ScFe₄As₂ (No. 136)
functional: DFT (r2SCAN)
E_f: -0.38 eV/atom

GdRh₂Be₂ (No. 164)
functional: DFT-PBE
volume: 16.2 Å3/atom

Ba₂CuPdO₄ (No. 74)
functional: DFT (r2SCAN)
net spin moment: 0.00 μB per atom

Ti2TaGaC2 (P63/mmc)
functional: DFT (r2SCAN)
net spin moment: 0.00 μB per atom

Na₂SrCo(PO₄)₂ (No. 14)
functional: r2SCAN+U
volume: 11.7 Å3/atom

tetragonal strontium molybdate
functional: DFT (r2SCAN)
net spin moment: 0.00 μB per atom

Cs2PbF6 (Fm-3m)
functional: HSEsol
net spin moment: 0.00 μB per atom

pyrochlore calcium pyroniobate
functional: DFT (r2SCAN)
volume: 12.9 Å3/atom
expt.: volume 12.56 Å³/atom (diffraction)

beta-CeIr₂Si₂
functional: DFT (r2SCAN)
modulus of rigidity (G): 81 GPa
Young's modulus: 210 GPa

Ba2CeTaO6 (C2/m)
functional: DFT (r2SCAN)
modulus of rigidity (G): 46 GPa
Young's modulus: 124 GPa

Ba₂YBiO₆ (No. 148)
functional: DFT (r2SCAN)
volumetric mass density: 7.00 g/cc
signed distance to the hull of all other phases (positive above): -92 meV per atom
E_coh: 5.43 eV/atom

FeTi2O6 (P-421m)
functional: r2SCAN+U
remark: the magnetic order is undecided
net spin moment: 0.44 μB per atom

tavorite-type lithium nickel fluorosulfate
functional: r2SCAN+U
current spin polarization P (maximized over direction): 0.0 %
maximum altermagnetic splitting ΔE_max: 0.00 eV
average AM spin splitting: 0.000 eV

Ti₄IrPtB₂ (No. 140)
functional: DFT (r2SCAN)
net spin moment: 0.11 μB per atom

K₃Sc₂V₂F₁₃ (No. 139)
functional: r2SCAN+U
maximum local magnetic moment: 2.23 μB
saturation magnetization: 0.00 T
min(E_non-FM) − EFM: -34 meV per magnetic atom

La₂Ru₃Ge₅ (No. 72)
functional: DFT (r2SCAN)
E_f: -0.68 eV/atom